{"compound": "B1 sodium hydride", "system": "-2.25% (001) biaxial strain, out-of-plane dimension fixed", "method": "GLLB-SC", "calculated minimum direct band gap [eV]": 8.682}
{"compound": "LiI", "space_group": "Fm-3m", "method": "DFT-r2SCAN", "calculated minimum direct band gap [eV]": 5.234, "measured": "band gap 6.0 eV"}
{"compound": "CdZn3O4", "space_group": "Cm, #8", "system": "constrained to the MgZn3O4 lattice", "method": "DFT-PBEsol", "calculated minimum direct band gap [eV]": 0.333, "measured": "CdZn3O4 (alloy, P63mc): band gap 2.46 eV (film, near-band-edge luminescence)"}
{"compound": "KNaTa2O6", "space_group": "P4/mmm, #123", "method": "rSCAN", "calculated minimum direct band gap [eV]": 2.749}
{"compound": "Cu2BiGaO4", "space_group": "P-3m1, #164", "method": "DFT (LDA)", "calculated minimum direct band gap [eV]": 1.162}
{"compound": "B1 indium nitride", "method": "DFT (LDA)", "calculated minimum direct band gap [eV]": 1.164, "measured": "InN (wurtzite, P63mc): band gap 0.7 eV (298 K, approximate)"}
{"compound": "Zn2GeSiN4", "space_group": "Pc", "system": "-1.5% uniaxial strain along [001]", "method": "HSE06@PBE", "calculated minimum direct band gap [eV]": 4.048}
{"compound": "Cu4ClI3", "space_group": "Cm, #8", "system": "under 2 GPa pressure", "method": "HSE03", "calculated minimum direct band gap [eV]": 2.110}